First-principles data

Formula, Space group, System, Functional, Remark, Result, measured
ZrTi3Si4, Pm, -, RPBE, -, average volume per atom 16.0 Å^3/atom, -
In2GaAlN4, Pc, -, GFN1-xTB (tight binding), -, average volume per atom 14.7 Å^3/atom, -
CuZr2, C2/m, -3.6% biaxial strain in the (010) plane, PBEsol, -, lattice parameter along the a axis 10.09 Å; lattice parameter b 3.359 Å; lattice parameter c 7.800 Å; ρ_calc 7.437 g/cm³; average nearest-neighbor distance ⟨d_NN⟩ 2.598 Å; minimum first-shell distance around Cu 2.436 Å, -
tetragonal In2PAs, No. 115, [001] axis strained uniaxially by -1%, PBEsol, -, average volume per atom 26.6 Å^3/atom, -
orthorhombic TaMoIrCo5, No. 38, "+3% biaxial strain parallel to (001), zero out-of-plane strain", r2SCAN, doubtful, "near-Fermi-level density of states (DOS, window half-width ≈ 0.2 eV) 0.782 states/eV per atom; spin polarization near the Fermi level -24.43 %; maximum local spin moment 1.365 μ_B", -
cubic ZrCoP, No. 216, -, PBE, without LO-TO splitting, maximum zone-center phonon frequency (no LO-TO splitting) 288 cm^-1, -
Bi5Sb3Te12, Pm, -, GFN1-xTB (tight binding), doubtful: it relaxed to a cell whose proportions differ from the given one's by over 8%, average volume per atom 28.0 Å^3/atom, -
spinel Co2SiO4, -, biaxially strained by +2.4% in the (110) plane, PBEsol, -, magnetic moment per atom 0.86 μ_B/atom, -
tetragonal CoNiAl2, No. 123, 3 GPa, PBEsol, -, lattice parameter along the a axis 2.808 Å; lattice parameter c 5.742 Å; ρ_calc 6.294 g/cm³; average nearest-neighbor distance ⟨d_NN⟩ 2.444 Å; minimum first-shell distance around Ni 2.462 Å; d_max from Ni to its first coordination shell 2.462 Å, -
hexagonal WAl, No. 187, -, LDA (VWN), -, "near-Fermi-level density of states (DOS, window half-width ≈ 0.2 eV) 0.621 states/eV per atom; average Fermi velocity 6.276 10⁵ m/s", -
CsH2SbO4, P21, "-2.25% biaxial strain in the (001) plane, other dimensions held", PBE, -, strain energy 3.487 meV per atom; direction-averaged in-plane stress σ_ip (positive for tension) -1.143 GPa, -
orthorhombic SnAl2, No. 71, -, PET-MAD-S 1.6 (machine-learned potential), without LO-TO splitting, maximum zone-center phonon frequency (no LO-TO splitting) 284 cm^-1, -
tetragonal ZrTaCN, No. 123, -, PBEsol, -, average volume per atom 11.4 Å^3/atom, -
tetragonal Fe2PtNi5, No. 123, [001] axis strained uniaxially by -0.5%, PBEsol, -, calculated E_gap 0.00 eV, -
tetragonal Fe6Co6PtNi, No. 99, 8 GPa, PBE, -, "near-Fermi-level density of states (DOS, window half-width ≈ 0.4 eV) 0.856 states/eV per atom; spin polarization near the Fermi level -58.09 %; maximum local spin moment 2.748 μ_B", -
MgZn3O4, P3m1, -2% biaxial strain in the (0001) plane, r2SCAN, -, directional harmonic mean hole mass ⟨1/m_h*⟩⁻¹ 0.795 m₀; strain energy 6.806 meV per atom; direction-averaged in-plane stress σ_ip (positive for tension) -4.629 GPa, -
cubic Ge, No. 206, -, PBEsol, -, average volume per atom 21.1 Å^3/atom, "Ge (Fd-3m): volume 22.64 Å³/atom (298 K, diffraction)"
B2 NiAl, No. 221, [111] axis strained uniaxially by +1%, PBEsol, -, wavenumber of the lowest-lying optical phonon at the Brillouin zone centre (negative if imaginary) 288.9 cm^-1, -
tetragonal SrN2, No. 139, constrained to the CaN2 lattice, rev-vdW-DF2, -, "near-Fermi-level density of states (DOS, window half-width ≈ 0.2 eV) 0.430 states/eV per atom; average Fermi velocity 6.053 10⁵ m/s", -
monoclinic GeSiO4, No. 4, -, HSE06@PBE, -, calculated E_gap 6.10 eV, -
monoclinic Bi4Se3Te3, No. 6, -, PBE+D3(BJ), "doubtful: the k-points may have missed a band edge, or a crossing of bands", conduction-band effective mass 0.13 m₀, -
monoclinic K2LaLuS4, No. 12, -, r2SCAN, -, calculated E_gap 2.85 eV, -
AlBNP, Pmm2, -, rev-vdW-DF2, -, heat of formation 0.15 eV per atom, -
InSc2N3, P-3m1, -, PBE, -, heat of formation -1.14 eV per atom, -
orthorhombic NaLiGa2Se4, No. 20, [010] axis strained uniaxially by +1.5%, PET-OMAD-S (machine-learned potential), -, average volume per atom 25.6 Å^3/atom, -
WSeS, -, "sheet, +2.25% uniaxial strain along a shortest lattice vector, other dimensions held", LAK, -, directional harmonic mean hole mass ⟨1/m_h*⟩⁻¹ 0.564 m₀, -
rhombohedral PbSnI4, No. 166, "+1.5% biaxial strain parallel to (0001), zero out-of-plane strain", rev-vdW-DF2, -, strain energy 1.970 meV per atom; direction-averaged in-plane stress σ_ip (positive for tension) 0.498 GPa, -
TiW2NbSi4, Pmm2, -, PBEsol, -, "near-Fermi-level density of states (DOS, window half-width ≈ 0.2 eV) 0.472 states/eV per atom", -
hexagonal W5MoN6, No. 187, -, r2SCAN, -, average volume per atom 10.2 Å^3/atom, -
hexagonal Zr3Si3P8, No. 174, 5 GPa, PBEsol, -, calculated E_gap 0.00 eV, -
rock-salt GeSe, -, -, PBE, -, polycrystalline longitudinal sound velocity 4.581 km/s; transverse elastic wave velocity in the polycrystal 2.818 km/s; Debye temperature from elastic constants 326.9 K, -
rhombohedral SiGe, No. 166, biaxially strained by -2% in the (0001) plane, PBE, -, calculated E_gap 0.28 eV, "Si0.5Ge0.5 (alloy, amorphous): optical gap 1.45 eV (film, hydrogenated a-Si,Ge:H, about 50 at.% Ge, glow discharge, Tauc plot)"